When Li4Sr3SnPbN6 in Cm is calculated with DD-r²SCANH, the theoretical smallest direct gap is 2.459 eV.
We ran SCAN on rhombohedral Ga2Se2Te in No. 166 and found that its density of states within about 0.2 eV of the Fermi level is 0.264 states/eV per atom.
We ran DFT (r2SCAN) on trigonal CdGeTeO6 in No. 149 and found that its energy of formation is -1.44 eV/atom.
When rhombohedral indium monosulfide (InS) in No. 160 (-1.2% biaxial strain in the (0001) plane) is calculated with r²SCAN+D3(BJ), the strain normal to the (0001) plane is 0.894 %.
When NbTa2Mo6 in P-31m is calculated with MS1, the density of states within about 0.2 eV of the Fermi level is 0.471 states/eV per atom.
We ran hybrid DFT (HSE06) on tetragonal LiCu2BiS4 in No. 121 (+1.5% biaxial strain in the (001) plane) and found that its lowest optical phonon at the zone centre (negative if imaginary) is 69.28 cm⁻¹.
We ran DFT-PBEsol on KAuF6 in R-3m and found that its energy of formation is -1.55 eV/atom.
We ran DFT-PBEsol on triclinic YCuTe2O8 in No. 2 (remark: doubtful) and found that its lattice constant b is 5.613 Å and its lattice constant c is 6.112 Å.
When monoclinic CaMgIn4O8 in No. 6 is calculated with DFT-PBEsol (remark: doubtful: two programs disagree under PBEsol), the hole mass (harmonic mean over directions) is 2.419 m_e.
We ran OFR2 on rhombohedral ordered CaS0.5Se0.5 in No. 166 (-1.5% biaxial strain in the (0001) plane) and found that its energy relative to the unstrained cell is 4.216 meV/atom and its mean in-plane stress, positive in tension is -1.747 GPa.
When cubic Na3AgCl3Br in No. 221 is calculated with WC (remark: doubtful), the hole mass (harmonic mean over directions) is 0.794 m_e.
When CuAlSnS4 in I-4 is calculated with DFT-PBEsol, the mean electron mass is 0.22 m_e.
We ran PBEsol+DMFT on monoclinic Co3Ni5 in No. 10 and found that its largest lasting moment of a d shell in the paramagnet is 1.176 μB, its largest instantaneous moment of a d shell is 1.721 μB and its mass enhancement of the quasiparticles is 2.670.
We ran DFT (r2SCAN) on trigonal Sc2MnNi2Sn in No. 164 (on the lattice of Sc2MnRu2Sn) (remark: without LO-TO splitting) and found that its top optical phonon is 259 cm-1.
When tetragonal CaMgSe2 in No. 115 is calculated with DFT-PBEsol, the theoretical band gap is 2.48 eV.
When monoclinic ordered Rb0.2Cs0.4K0.4F in No. 12 is calculated with r²SCAN+rVV10, the mean electron mass is 0.46 m_e.
When cubic AgMgRhH6 in No. 216 is calculated with RPA@r²SCAN, the energy of formation is -0.08 eV/atom.
When monoclinic InGaPoSe2 in No. 9 is calculated with DFT-PBEsol (remark: doubtful), the static permittivity is 11.5.
We ran optB88-vdW on orthorhombic Cs2CdBr in No. 63 and found that its energy of formation is -1.09 eV/atom.
When tetragonal HfZr2SnO8 in No. 111 is calculated with DFT-PBEsol, the static permittivity is 34.7.
We ran BEEF-vdW on hexagonal KNbSe2 in No. 194 and found that its volume is 23.6 Å³/atom. In experiments on KNbSe2 (P63/mmc), the volume is 22.34 Å³/atom (diffraction).
We ran TM on rhombohedral BaCu4P2 in No. 166 and found that its volume is 16.1 Å³/atom.
When tetragonal Ti3Mo2Pt in No. 123 (at 6 GPa) is calculated with hybrid DFT (HSE06) (remark: without LO-TO splitting), the top optical phonon is 309 cm-1.
When orthorhombic Ca4NSbTe in No. 63 is calculated with DFT (r2SCAN) (remark: without LO-TO splitting), the top optical phonon is 459 cm-1.